Computed values

At the DFT (PBEsol) level, chalcopyrite AuInS2 (remark: without LO-TO splitting) shows a highest Γ-point phonon frequency of 305 cm^-1.
According to DFT (PBEsol), Li2MgTiSe4 in P2/m (on the lattice of Li2MgZrSe4) (remark: without LO-TO splitting) has a highest Γ-point phonon frequency of 299 cm^-1.
According to HSE06+D3, InSe in C2/m (+1.5% biaxial strain in the (100) plane) (remark: without LO-TO splitting) has a highest Γ-point phonon frequency of 227 cm^-1. In experiments on unstrained InSe (gamma (layered), R3m), the highest zone-centre phonon is 227 cm⁻¹ (Raman).
According to PET-OMat-S (machine-learned potential), Sc3IrGa5 in P-62m, hexagonal (remark: without LO-TO splitting) has a highest Γ-point phonon frequency of 231 cm^-1.
At the MACE-MPA-0 (machine-learned potential) level, ZrSiO4 in P63mc, hexagonal (remark: without LO-TO splitting) shows a highest Γ-point phonon frequency of 980 cm^-1. Measurements on ZrSiO4 (zircon, tetragonal, I41/amd) find a highest zone-centre phonon of 1008 cm⁻¹ (Raman spectroscopy).
At the PET-MAD-S 1.6+D3(BJ) (machine-learned potential) level, TaNO in I41md (remark: without LO-TO splitting) shows a highest Γ-point phonon frequency of 744 cm^-1. Experiment gives TaNO (P21/c) a highest zone-centre phonon of 835 cm⁻¹ (powder, Raman at ambient conditions).
According to PET-OMat-S (machine-learned potential), InAlNSb in P3m1, trigonal (remark: without LO-TO splitting) has a highest Γ-point phonon frequency of 642 cm^-1.
At the r2SCAN meta-GGA level, Mn2CoGa in P4mm, tetragonal (on the lattice of Mn2CoAl) (remark: without LO-TO splitting) shows a highest Γ-point phonon frequency of 282 cm^-1.
At the DFT (PBEsol) level, In3GaP2Sb2 in Cm (at 3 GPa) (remark: without LO-TO splitting) shows a highest Γ-point phonon frequency of 337 cm^-1.
According to DFT (PBEsol), In3Ga3As2Bi4 in Pmm2, orthorhombic (remark: without LO-TO splitting) has a highest Γ-point phonon frequency of 208 cm^-1.
At the HSE06 hybrid DFT level, NiSi in Pmmn, orthorhombic (+3% shear strain between [010] and [100]) (remark: without LO-TO splitting) shows a highest Γ-point phonon frequency of 420 cm^-1. In experiments on NiSi (Pnma), the highest zone-centre phonon is 398 cm⁻¹ (film, Raman scattering at room temperature).
According to GFN1-xTB (tight binding), InAl3As4 in Pmm2, orthorhombic (remark: without LO-TO splitting) has a highest Γ-point phonon frequency of 376 cm^-1.
At the r2SCAN meta-GGA level, MgZnSeS in P1, triclinic (+1.2% biaxial strain in the (001) plane) (remark: without LO-TO splitting) shows a highest Γ-point phonon frequency of 348 cm^-1.
According to DFT (PBEsol), Bi4O7 in P-1, triclinic (-3% biaxial strain in the (100) plane) (remark: without LO-TO splitting) has a highest Γ-point phonon frequency of 653 cm^-1.
At the DFT (PBEsol) level, Ga2AlP3 in I-4m2, tetragonal (+0.75% biaxial strain in the (001) plane) (remark: without LO-TO splitting) shows a highest Γ-point phonon frequency of 439 cm^-1.
According to PET-OMat-S (machine-learned potential), PdCu2Sn2 in P-6m2 (remark: without LO-TO splitting) has a highest Γ-point phonon frequency of 213 cm^-1.
At the DFT (PBEsol) level, VFeCoGa in F-43m, cubic (remark: without LO-TO splitting) shows a highest Γ-point phonon frequency of 258 cm^-1.
According to DFT (PBEsol), MgTlF3 in Pm-3m, cubic (at 8 GPa) (remark: without LO-TO splitting) has a highest Γ-point phonon frequency of 486 cm^-1.
According to DFT (PBEsol), Nb5WC3N3 in P3m1 (remark: without LO-TO splitting) has a highest Γ-point phonon frequency of 738 cm^-1.
According to DFT (PBEsol), Mn2Fe7 in P-31m (remark: not the ground state; doubtful: the cells may be in different spin or electronic states, so their differences needn't come from the stated change; without LO-TO splitting) has a highest Γ-point phonon frequency of 293 cm^-1.
According to DFT (PBEsol), Sn2Ge3SiN8 in R3m (remark: without LO-TO splitting) has a highest Γ-point phonon frequency of 875 cm^-1.
According to HSE06 hybrid DFT, SrIr2Si2 in I4/mmm, tetragonal (remark: without LO-TO splitting) has a highest Γ-point phonon frequency of 406 cm^-1.
According to DFT (PBEsol), TiVGe in P4/nmm, tetragonal (remark: without LO-TO splitting) has a highest Γ-point phonon frequency of 324 cm^-1.
At the PET-OMAD-S (machine-learned potential) level, Sc3GaAl2N6 in P-3m1, trigonal (remark: without LO-TO splitting) shows a highest Γ-point phonon frequency of 706 cm^-1.